## Lu2Si2O7 (C2/m)
optB88-vdW results
calculated largest energy gap near the Fermi level: 4.713 eV
calculated E_LUMO − E_HOMO: 4.713 eV
lab value: optical gap 7.15 eV (10 K, exciton peak in synchrotron VUV luminescence excitation)

## ordered Hf0.5Zr0.5O2 (I41md), neutral Hf on the Zr site, 48-atom cell
DSH results
calculated largest energy gap near the Fermi level: 7.025 eV
calculated E_LUMO − E_HOMO: 7.025 eV